Sn2Si5Ge7 (Imm2), Imm2 order with 29% unlike pairs
functional: r²SCAN+rVV10
remark: doubtful: the gap is so narrow that the bands may be crossed or inverted
theoretical direct band gap: 0.138 eV

WS2, sheet, -1.5% biaxial strain in its plane
functional: DFT (LDA)
theoretical direct band gap: 2.237 eV

Cu3TaSe2S2 (Cmm2)
functional: MS2
theoretical direct band gap: 2.251 eV

GeSi5N8 (Pm), +0.8% biaxial strain in the (010) plane
functional: HSE06@PBE
theoretical direct band gap: 5.808 eV

Al2S3 (R-3c), +2% biaxial strain in the (0001) plane
functional: HSE06@PBE
theoretical direct band gap: 3.680 eV
measured: unstrained Al2S3 (P61): band gap 4.1 eV

TiO2 (P4_2/nmc)
functional: HSE03
theoretical direct band gap: 3.761 eV
measured: TiO2 (anatase, I41/amd): smallest direct gap 3.5 eV

stibiocolumbite (SbNbO4), biaxially strained by +0.5% in the (001) plane
functional: DFT (LDA)
theoretical direct band gap: 2.740 eV
measured: unstrained SbNbO4 (Pna21): band gap 3.12 eV (powder)

β-NaS (P6_3/mmc), at a pressure of 2 GPa
functional: HSE06@PBE
theoretical direct band gap: 2.343 eV

ScInGa2O6 (P-3m1), +2% biaxial strain in the (0001) plane
functional: hybrid DFT (HSE06)
theoretical direct band gap: 3.854 eV

LiBH8O7 (P-1)
functional: r²SCAN+D3(BJ)
theoretical direct band gap: 4.651 eV

Zn2NBr (P3m1), at the lattice parameters of Zn2NI
functional: DFT (PBEsol)
remark: doubtful: the gap is so narrow that the bands may be crossed or inverted
theoretical direct band gap: 0.107 eV
measured: unstrained Zn2NBr (Pna21): band gap 3.28 eV

cubic CsCdBr3, at the lattice parameters of CsGeBr3
functional: LDA (VWN)
theoretical direct band gap: 0.832 eV
measured: unstrained CsCdBr3 (P63/mmc): optical gap 4.1 eV (experimental value quoted from earlier work)

Y3Si6N11 (P4bm), at a pressure of 1.5 GPa
functional: HSE06@PBE
theoretical direct band gap: 4.477 eV

Cd2ZnTe3 (I-4m2), at a pressure of 1 GPa
functional: DFT (PBE)
theoretical direct band gap: 0.928 eV

BiSb (R3m)
functional: HSE03
remark: doubtful: the gap is so narrow that the bands may be crossed or inverted
theoretical direct band gap: 0.521 eV

CdZn3O4 (Pm)
functional: hybrid DFT (HSE06)
theoretical direct band gap: 1.922 eV
measured: CdZn3O4 (alloy, P63mc): band gap 2.46 eV (film, near-band-edge luminescence)